Calculated properties

DFT (r2SCAN) run on In2Ga3As2Sb3 in No. 8, in the In2Al3As2Sb3 lattice (remark: doubtful: the gap is so narrow that the bands may be crossed or inverted) finished: computed smallest direct gap = 0.023 eV
PBE0 run on ZrTiO4 in P21/m, at 10 GPa finished: computed smallest direct gap = 5.292 eV [experimental value: ZrTiO4 (alloy, Pbcn) at ambient pressure: band gap = 3.65 eV (diffuse reflectance at room temperature)]
GW (G0W0 from PBE) run on ordered W0.5Mo0.5Se2 in No. 187 (remark: doubtful) finished: computed smallest direct gap = 1.571 eV [experimental value: W0.5Mo0.5Se2 (alloy, P63/mmc): smallest direct gap = 1.56 eV (optical absorption at room temperature)]
DFT (r2SCAN) run on K2TaNbO6 in No. 123 finished: computed smallest direct gap = 2.383 eV
GW (G0W0 from LDA) run on rocksalt strontium telluride in No. 225 finished: computed smallest direct gap = 3.679 eV [experimental value: smallest direct gap = 3.6 eV (optical spectroscopy)]
hybrid DFT (HSE06) run on Al4Se3S in P3m1, +1% uniaxial strain along [11-20] finished: computed smallest direct gap = 3.002 eV
AM05 run on ordered Ga0.75Al0.25N in No. 215 finished: computed smallest direct gap = 2.367 eV [experimental value: Ga0.75Al0.25N (alloy, P63mc): band gap = 3.95 eV (film, 106 nm, 300 K, spectroscopic ellipsometry)]
AM05 run on Sr2MgWO6 (strontium magnesium tungstate) in No. 225, ε_biax = +3.6% in the (001) plane finished: computed smallest direct gap = 2.816 eV [experimental value: unstrained Sr2MgWO6 (I4/m): band gap = 3.6 eV (powder, diffuse reflectance)]